Os4IrCoSi2 [P-4m2], with the lattice vectors of Mo4IrCoSi2 by HSE06 → density of states within about 0.2 eV of the Fermi level 0.519 states/eV per atom, spin polarisation near the Fermi level 19.48 %, largest spin moment on one atom 2.141 μB
C9H11ClN2O [P-1], pressurized to 0.5 GPa by HISS → theoretical band gap 4.02 eV
Ca2PdAu3In2 [P3m1], +2% biaxial strain in the (0001) plane, other dimensions held by PBEsol → theoretical band gap 0.00 eV
BaAgBr6 [R-3m] by PET-MAD-S 1.6 (machine-learned potential) (remark: without LO-TO splitting) → highest zone-center phonon frequency 180 cm-1
In2ZrCl6 [P-3m1] by r2SCAN+rVV10 → hole mass (harmonic mean over directions) 0.879 m_e
Fe3Cd2B2 [Cmmm] by PBEsol → density of states within about 0.2 eV of the Fermi level 0.573 states/eV per atom, spin polarisation near the Fermi level -8.74 %, largest spin moment on one atom 2.624 μB
PbGe3C2 [P3m1] by MS0 → volume 17.8 Å³/atom
C20H8N2S4 [P21/c], pressurized to 2 GPa by rVV10 → volume 10.6 Å³/atom; vs expt.: C20H8N2S4 (P21/c) at ambient pressure: volume = 11.75 Å³/atom (173 K, diffraction)
beta-Sn [I41/amd] by GFN1-xTB (tight binding) → volume 22.3 Å³/atom; vs expt.: volume = 27.06 Å³/atom (298 K, diffraction)
wolframite-type scandium tantalate, under uniaxial strain of +2.4% in the [010] direction, other dimensions fixed by TM (remark: doubtful) → mean electron effective mass 2.54 m_e
chalcopyrite silver thiogallate, (100) plane strained biaxially by -0.8% by SG4 → theoretical smallest direct gap 1.043 eV; vs expt.: unstrained AgGaS2 (I-42d): band gap = 2.64 eV (300 K, direct, absorption)
CsSbTe2 [R3m], +3.6% shear strain between [0001] and [11-20] by r2SCAN (remark: doubtful) → hole mass (harmonic mean over directions) 1.355 m_e